First-principles data

Task: estimate the LAK result for ordered W0.5Mo0.5Si0.5Ge1.5 (No. 38).
Answer: density of states within about 0.2 eV of the Fermi level 0.094 states/eV per atom

Task: estimate the PBEsol result for Ir4Sb3AsSe4 (No. 146).
Answer: static permittivity 24

Q: What does PET-OMat-S (machine-learned potential) give for YTiF6 (No. 225)?
A: The lowest optical phonon at the zone centre (negative if imaginary) is 41.67 cm⁻¹.

Task: estimate the HSE06 result for YHf2TaO8 (No. 119) (with the lattice vectors of YGe2TaO8).
Answer: calculated band gap 5.1 eV

Q: What does PBEsol give for NaTlSSe (No. 24) (remark: without LO-TO splitting)?
A: The top optical phonon is 274 cm-1.

Task: estimate the M06-SX result for KLi2Ag2NBr2 (No. 166).
Answer: calculated band gap 1.7 eV

Q: What does PET-OMat-S (machine-learned potential) give for La2CuGa (Pmm2)?
A: The volume is 25 Å³/atom.

Task: estimate the rVV10 result for TiSnPtTe6 (No. 156).
Answer: density of states within about 0.2 eV of the Fermi level 0.641 states/eV per atom, shear modulus (Hill average) 13.16 GPa, Young's modulus (Hill average) 35.49 GPa, elastic constant C11 77.55 GPa, elastic constant C12 32.89 GPa and elastic constant C13 24.94 GPa

Q: What does TM give for Mo4CuGa (No. 97) (with the lattice vectors of Ta4CuGa)?
A: The density of states within about 0.2 eV of the Fermi level is 0.679 states/eV per atom.

Task: estimate the TASK result for zinc metasilicate (ZnSiO3) (No. 161).
Answer: mean electron mass 0.37 m_e

Q: What does r²SCAN give for CdSnZn2Te4 (C2/m) (+3% biaxial strain in the (010) plane, other dimensions held) (remark: without LO-TO splitting)?
A: The top optical phonon is 134 cm-1.

Task: estimate the rSCAN result for TlPbTeBr (R3m).
Answer: volume 37 Å³/atom

Q: What does PBEsol give for Mg2ScPd3 (P4/mmm) (+3% uniaxial strain along [110]) (remark: without LO-TO splitting)?
A: The top optical phonon is 318 cm-1.

Task: estimate the AM05 result for hcp ruthenium (+2% uniaxial strain parallel to [1-100]).
Answer: volume 13 Å³/atom
Experimentally, unstrained Ru (P63/mmc) has a volume of 13.55 Å³/atom (diffraction).

Q: What does PBEsol+D3(BJ) give for CsLaTe2 (No. 160)?
A: The hole mass (harmonic mean over directions) is 0.573 m_e.

Q: What does HSE06 give for SrLa2S2F4 (No. 139) (+1% isotropic strain within the (001) plane)?
A: The calculated band gap is 2.8 eV.

Q: What does PET-MAD-S 1.6 (machine-learned potential) give for RaPbTeO6 (P312)?
A: The volume is 17 Å³/atom.

Q: What does TM give for Hf2GeN (No. 194)?
A: The volume is 15 Å³/atom.

Task: estimate the MACE-MPA-0+D3(BJ) (machine-learned potential) result for silver aluminate (AgAlO2) (No. 122).
Answer: lowest optical phonon at the zone centre (negative if imaginary) 51.33 cm⁻¹

Q: What does PBEsol give for Ga3BN2P2 (Pm)?
A: The volume is 13 Å³/atom.

Task: estimate the PBEsol result for TiMnGa (No. 107) (with the lattice vectors of VMnGa).
Answer: lowest optical phonon at the zone centre (negative if imaginary) 230.3 cm⁻¹

Task: estimate the PBEsol result for ordered Hg0.2Zn0.8S0.8Se0.2 (No. 44) (remark: without LO-TO splitting).
Answer: top optical phonon 315 cm-1

Task: estimate the PBEsol result for ordered LiNbSe1.5Te0.5 (No. 156).
Answer: hole mass (harmonic mean over directions) 0.710 m_e, shear modulus (Hill average) 46.27 GPa, Young's modulus (Hill average) 113.0 GPa, elastic constant C11 149.7 GPa and elastic constant C12 37.58 GPa

Q: What does WC give for NbCoRuSi2 (No. 119)?
A: The density of states within about 0.2 eV of the Fermi level is 0.612 states/eV per atom.